Calculated properties

Within SevenNet-0 (machine-learned potential), CoO (P42/mmc, tetragonal) is found to have a frequency of the lowest Γ-point optical mode (negative values denote imaginary frequencies) of 98.34 1/cm.
Within r2SCAN-L, L10 ZnPt is found to have a V/N of 14.5 Å³ per atom. In the lab, it shows a volume of 14.40 Å³/atom (diffraction).
Within vdW-DF2, WCo (P4/mmm) is found to have a theoretical energy gap of 0.00 eV.
Within HSE, RbHI2 (I4/mcm, tetragonal) (same cell size and shape as CsHI2) (remark: without LO-TO splitting) is found to have a highest-frequency Γ mode without LO–TO splitting of 664 1/cm.